Q: What does r2SCAN+SOC give for orthorhombic Hf2ZrGa3 (Cmmm, #65) ((001)-plane biaxial strain: +0.75%)?
A: The average volume per atom is 18.4 Å3/atom.

Task: estimate the r2SCAN+D4 result for triclinic ZnCd3In2P2N8 (P1, #1).
Answer: hole effective mass (harmonic mean over directions) 1.076 m_e

Task: estimate the r2SCAN+rVV10 result for monoclinic Ge4F4I3Br (Cm, #8).
Answer: ρ 4.642 g/cm^3, mean nearest-neighbour distance 2.160 Å, lattice parameter a 8.598 Å, lattice parameter b 8.017 Å, length of lattice vector c 9.600 Å and conventional unit-cell parameter β 116.6 degrees

Experiment gives SrAgAs (P63/mmc) a volume of 24.55 Å³/atom (diffraction).
Task: estimate the r²SCAN result for hexagonal SrAgAs (P6_3/mmc, #194).
Answer: average volume per atom 24.9 Å3/atom

Q: What does BEEF-vdW give for cubic indium orthoniobate (F-43m, #216) (in the unit cell of YNbO4)?
A: The calculated direct gap Eg,dir is 3.521 eV.

Q: What does HSE give for KAuS3 (C2/c)?
A: The lowest optical phonon frequency at Γ (imaginary shown as negative) is -28.89 1/cm.

Task: estimate the GGA-PBEsol result for HgAs2 (Fmmm).
Answer: lowest optical phonon frequency at Γ (imaginary shown as negative) 15.31 1/cm

Q: What does rVV10 give for trigonal Sn2TiS2Se4 (P-3m1, #164) ((0001)-plane biaxial strain: +3%) (remark: without LO-TO splitting)?
A: The ω_max(Γ) is 246 1/cm.

Task: estimate the PET-MAD-S 1.6 (machine-learned potential) result for orthorhombic MgZnO2 (Cmmm, #65) ((001)-plane biaxial strain: -0.5%).
Answer: strain energy 0.242 meV atom⁻¹ and average in-plane stress (tensile positive) -0.639 GPa

Q: What does SOGGA give for rhombohedral CaZn3V2O8 (R-3m, #166)?
A: The average volume per atom is 11.1 Å3/atom.

Task: estimate the rVV10 result for monoclinic B2S2Te9 (C2, #5).
Answer: average volume per atom 30.2 Å3/atom

Task: estimate the r2SCAN+rVV10 result for Hf2ZrMoSe8 (C2/m) (remark: not the ground state).
Answer: mean distance between the molybdenum site and the 6 closest atoms 2.611 Å